{"compound": "Y₅Ge₃", "space_group": "Fmmm", "system": "neutral interstitial C atom (Cᵢ), 32-atom supercell", "method": "DFT-r2SCAN", "maximum change in position of a host atom [Å]": 0.456}
{"compound": "anti-ThCr2Si2-type La₂BiO₂", "system": "N-on-O substitution (N(O)), sublattice concentration 1/10", "method": "DFT-r2SCAN", "ΔE_sub [eV]": 4.3}
{"compound": "MnFe2", "space_group": "Fmmm", "method": "DFT-PBEsol", "DOS near EF (about ±0.2 eV) [states/eV per atom]": 1.166, "mean magnitude of the group velocity on the Fermi surface [10⁵ m/s]": 3.106, "degree of spin polarisation around EF [%]": 44.08, "largest on-site spin moment [Bohr magnetons]": 2.056}
{"compound": "trirutile-type NiTa₂O₆", "method": "vdW-DF-C09", "largest on-site spin moment [Bohr magnetons]": 1.539, "measured": "ordered moment 1.93 μB (tri-rutile, for Ni, 2 K, neutron powder diffraction)"}
{"compound": "Zr₃Nb₂Ge₃", "space_group": "P6₃/mcm", "system": "neutral vacant Ge site (Va(Ge)), 32-site supercell, all Δμ = 0 relative to the elemental phases", "method": "DFT-HSE06", "remark": "doubtful: it includes the strain energy of another functional's geometry", "formation energy [eV]": 4.2}
{"compound": "Ti₄RuAg", "space_group": "P4/mmm", "system": "(110)-oriented surface, 4.2 Å thick layer", "method": "r2SCAN+D3(BJ)-ATM", "electron work function [eV]": 4.1}
{"compound": "RbCuFCl₂", "space_group": "I4/mcm", "method": "PET-MAD-S 1.6 (machine-learned potential)", "minimum optical phonon frequency ω_min at the Γ point (imaginary modes negative) [cm⁻¹]": -34.71}
{"compound": "KZnB3O6", "space_group": "P-1", "system": "neutral O vacancy (site 4 of 6), 44-atom cell, from the pure elements", "method": "DFT-r2SCAN", "formation energy [eV]": 6.2}
{"compound": "Ta2VC2Si", "space_group": "I4mm", "system": "neutral Ta vacancy (5-fold site), 30-atom cell, from the pure elements", "method": "MACE-MPA-0 (machine-learned potential)", "formation energy [eV]": 4.5}
{"compound": "Ge₃Se₄", "space_group": "C2/m", "system": "(110)-oriented surface, 14.3 Å thick layer", "method": "OFR2", "remark": "doubtful: it includes the strain energy of another functional's geometry", "E_surf [J m-2]": 0.2}
{"compound": "Ba₂CuGa₇", "space_group": "Cmm2", "system": "Al-on-Ga substitution (Al(Ga)) (site 2 of 5), sublattice concentration 1/21", "method": "HSE12s", "remark": "doubtful", "DOS near EF (about ±0.4 eV) [states/eV per atom]": 0.301}
{"compound": "Ca2AuGa", "space_group": "Amm2", "system": "(010) surface, 6.1 Å film", "method": "SevenNet-l3i5 (machine-learned potential)", "E_surf [J m-2]": 0.5}
{"compound": "ZrNi₄Cu", "space_group": "F-43m", "method": "DFT-HSE06", "DOS near EF (about ±0.4 eV) [states/eV per atom]": 0.399}
{"compound": "CrFe₂Ni₉", "space_group": "P4/mmm", "system": "neutral vacant Cr site (Va(Cr)), 48-site supercell, all Δμ = 0 relative to the elemental phases", "method": "PET-OMat-S (machine-learned potential)", "formation energy [eV]": 1.3}
{"compound": "In4Se3S", "space_group": "Pm", "system": "sheet, 1 layer", "method": "HSE06+D3", "remark": "doubtful", "valence band maximum below the vacuum level [eV]": 6.6}
{"compound": "Fr₃IrF₆", "space_group": "Fm-3m", "system": "(110)-oriented surface, 13.6 Å thick layer", "method": "HSE12s", "remark": "doubtful: the cells may differ in a second way, such as a distortion that only some of them made, so their differences needn't come from the stated change", "computed direct gap Eg,dir [eV]": 3.401}
{"compound": "Cs₂PoCl₂Br₄", "space_group": "I4/mmm", "system": "(101)-oriented surface, 6.3 Å thick layer", "method": "HISS+SOC", "remark": "doubtful: it includes the strain energy of another functional's geometry", "E_surf [J m-2]": 0.0}
{"compound": "Au₇AgIn₆Sn₂", "space_group": "Pmm2", "method": "r2SCAN-L", "DOS near EF (about ±0.4 eV) [states/eV per atom]": 0.325}
{"compound": "Na2CdSnCl6", "space_group": "R3", "system": "neutral Cd-on-Na antisite (site 2 of 2), 30-atom cell, from the pure elements", "method": "DFT-HSE06", "remark": "doubtful: it includes the strain energy of another functional's geometry", "formation energy [eV]": 3.3}
{"compound": "MgRhGa", "space_group": "P31m", "system": "neutral vacant Rh site (Va(Rh)) (next to 6 Ga and 3 Mg), 27-site supercell, all Δμ = 0 relative to the elemental phases", "method": "OFR2", "remark": "doubtful: it includes the strain energy of another functional's geometry", "formation energy [eV]": 1.5}
{"compound": "In₃Al₂P₃As₂", "space_group": "Imm2", "system": "neutral antisite In on the As sublattice (In(As)) (next to 4 In), 30-site supercell, all Δμ = 0 relative to the elemental phases", "method": "WC", "remark": "doubtful: it includes the strain energy of another functional's geometry", "formation energy [eV]": 2.2}
{"compound": "Co3Al", "space_group": "Fm-3m", "system": "(110) surface, 5.9 Å film", "method": "DFT-HSE06", "remark": "doubtful: the cells may be in different spin or electronic states, so their differences needn't come from the stated change", "net spin moment [μB/atom]": 1.3}
{"compound": "Cs₂RbMnO₄", "space_group": "Imm2", "method": "DFT-PBEsol", "remark": "doubtful", "orientationally averaged effective hole mass (harmonic average) [m0]": 4.748}
{"compound": "Sc5SeS5", "space_group": "C2/m", "system": "(100) surface, 10.9 Å film", "method": "DFT-r2SCAN", "average nearest-neighbor distance [Å]": 2.511, "film thickness (nucleus to nucleus) [Å]": 9.560, "minimum atomic pair distance r_min [Å]": 2.420}